Calculated properties

When monoclinic C₂H₆Ag₂N₁₂ (C2/c) is calculated with r2SCAN+rVV10, the V/N is 10.1 Å3/atom. Measurements on it find a volume of 10.99 Å³/atom (233 K, diffraction).

We ran r2SCAN+rVV10 on trigonal PbGd₂At₂ (P3̄m1) and found that its V/N is 37.9 Å3/atom.

When a configurationally random alloy of CaCu₀.₅Au₁.₅Si₂ (I4/mmm) is calculated with DFT (r2SCAN), the V/N is 18.2 Å3/atom.

When hexagonal PbPt is calculated with DFT (r2SCAN), the V/N is 22.3 Å3/atom. When it is measured, the volume is 21.49 Å³/atom (diffraction).

When a random alloy of Cu2CdSnTe3.6S0.4 (I-42m) is calculated with r2SCAN+rVV10, the V/N is 28.7 Å3/atom.

When cubic AgK₂Sb₃O₉ (Pn3̄) is calculated with DFT (r2SCAN), the V/N is 14.4 Å3/atom.

When a random alloy of Cu2HgGe0.867Sn0.133S4 (I-42m) is calculated with DFT (r2SCAN), the V/N is 20.1 Å3/atom.

When a configurationally random alloy of PbSe₀.₄₈₉S₀.₅₁₁ (Fm3̄m) is calculated with r2SCAN+rVV10, the V/N is 27.6 Å3/atom.

We ran DFT (r2SCAN) on a random alloy of Cu0.5Ag0.5GaSe2 (I-42d) and found that its V/N is 23.3 Å3/atom.

We ran r2SCAN+U on a configurationally random alloy of SrBaTi₆O₁₃ (C2/m) and found that its V/N is 12.6 Å3/atom.

When a random alloy of Ru0.5Fe0.5Si (Pm-3m) is calculated with DFT (r2SCAN), the V/N is 11.4 Å3/atom.

When Co(HSeO3)2·2H2O (P21/c) is calculated with r2SCAN+U+rVV10, the V/N is 10.1 Å3/atom.

We ran r2SCAN+rVV10 on AgPdCl4 (P-1) and found that its V/N is 23.1 Å3/atom.

We ran DFT (r2SCAN) on a configurationally random alloy of La₁.₇₉₂Lu₀.₂₀₈O₃ (Ia3̄) and found that its V/N is 17.9 Å3/atom.

We ran r2SCAN+rVV10 on triclinic Hg₂ZnF₈ (mercury zinc fluoride) (P1̄) and found that its V/N is 13.2 Å3/atom.

We ran r2SCAN+U on La4Ni3O10 (Cmce) and found that its V/N is 12.3 Å3/atom. Experimentally, it has a volume of 12.16 Å³/atom (diffraction).

When a random alloy of GdTi0.5Cr0.5O3 (Pnma) is calculated with r2SCAN+U, the V/N is 11.6 Å3/atom.

When a configurationally random alloy of TiZrInN (P6₃/mmc) is calculated with DFT (r2SCAN), the V/N is 15.9 Å3/atom.

We ran r2SCAN+rVV10 on monoclinic AuTe₂F (Cm) and found that its V/N is 24.4 Å3/atom.

When a random alloy of V0.625Ge0.375O2 (P42/mnm) is calculated with r2SCAN+U, the V/N is 9.6 Å3/atom.

When CaIn5O8 (F-43m) is calculated with DFT (r2SCAN), the V/N is 14.2 Å3/atom.

When a configurationally random alloy of V₀.₅Cr₀.₅Si₂ (P6₂22) is calculated with DFT (r2SCAN), the V/N is 12.1 Å3/atom.

We ran DFT (r2SCAN) on monoclinic Ta₃Te₄ (tantalum telluride) (C2/m) and found that its V/N is 24.1 Å3/atom.

When rhombohedral Ba-Ca-Pd-Ga compound BaCaPdGa (R3m) is calculated with r2SCAN+rVV10, the V/N is 32.9 Å3/atom.